stishovite (SiO2), -1% uniaxial strain along [100] | BKS (force field) | V/N: 8 A^3/atom; vs expt.: unstrained SiO2 (P42/mnm): volume 7.75 Å³/atom (diffraction)
AgIr3 [Pm-3m] | TPSS | V/N: 15 A^3/atom
zinc-blende BAs | PET-OMat-S (machine-learned potential) | V/N: 14 A^3/atom; vs expt.: volume 13.63 Å³/atom (diffraction)
hexagonal close-packed Mg | PET-OMAD-S (machine-learned potential) | Voigt–Reuss–Hill shear modulus: 19.65 GPa | isotropic Young's modulus in the Voigt–Reuss–Hill (VRH) scheme: 49.76 GPa | elastic modulus C11: 62.87 GPa | elastic modulus C12: 25.17 GPa | elastic modulus C13: 18.92 GPa | elastic modulus C33: 67.68 GPa; vs expt.: shear modulus 17 GPa (approximate engineering value), Young's modulus 44.8 GPa (hcp), C11 59.74 GPa (hcp, single crystal, 298 K), C12 26.24 GPa (single crystal, 298 K, adiabatic, ultrasonic pulse), C13 21.68 GPa (hcp, 80 K), C33 58.7 GPa (hexagonal, single crystal)
rhombohedral CdGeN2 [R3m] | GGA-PBEsol | enthalpy of formation: 0.2 eV/atom
rock-salt LiCl, +3.6% biaxial strain in the (001) plane, other dimensions held | PET-OMat-S (machine-learned potential) | energy relative to the unstrained structure: 8.673 meV atom⁻¹ | mean in-plane stress (negative in compression): 2.029 GPa
rhombohedral Al4C3 | PBEsol on HSE06 bands + SOC | μh (⊥ c, 300 K): 28.67 cm² V⁻¹ s⁻¹ | c-axis μp at room temperature: 10.95 cm² V⁻¹ s⁻¹ | hole mobility parallel to the applied stress at room temperature: 10.95 cm² V⁻¹ s⁻¹ | average μh normal to the stress axis at room temperature: 28.67 cm² V⁻¹ s⁻¹
wurtzite AlN [P63mc] | PW91 | electron effective mass m*: 0.30 m0
GaBP2 [R3m], +1.5% uniaxial strain along [11-20] | GGA-PBEsol | longitudinal sound speed in the polycrystalline material: 7.540 km s⁻¹ | shear sound speed (polycrystalline): 4.593 km s⁻¹ | Debye temperature derived from elastic moduli: 602.5 K
TiTaCu2 [P-6m2] | GGA-PBE (remark: doubtful) | average vF: 2.491 10⁵ m/s
cubic Pt3In [Pm-3m], on the lattice of Ag3In | GGA-PBEsol | bulk modulus: 120 GPa
zinc-blende InP [F-43m], at 4 GPa | WC | reciprocal of the direction-averaged inverse hole effective mass: 0.145 m0; vs expt.: InP (F-43m) at ambient pressure: hole mass 0.6 m_e (298 K, density-of-states)
orthorhombic CaGe [Cmcm] | PBE+D3(BJ) | calculated VBM–CBM gap: 0.0 eV
tetragonal BeZnS2 [P-4m2], -2.4% uniaxial strain along [001] | GGA-PBE | V/N: 17 A^3/atom
NaCl-type ScSb, +1% biaxial strain in the (110) plane | GGA-PBE | density of states within about 0.2 eV of the Fermi energy: 0.181 states/eV per atom | average vF: 6.495 10⁵ m/s | energy relative to the unstrained structure: 1.709 meV atom⁻¹ | mean in-plane stress (negative in compression): 1.176 GPa | direction-averaged ωp: 2.712 eV | direction-averaged ρλ: 44.01 10⁻¹⁶ Ω m²
LiI [Fm-3m], -1.5% biaxial strain in the (001) plane | PBE+D3 | reciprocal of the direction-averaged inverse hole effective mass: 0.660 m0 | energy relative to the unstrained structure: 1.886 meV atom⁻¹ | mean in-plane stress (negative in compression): -0.791 GPa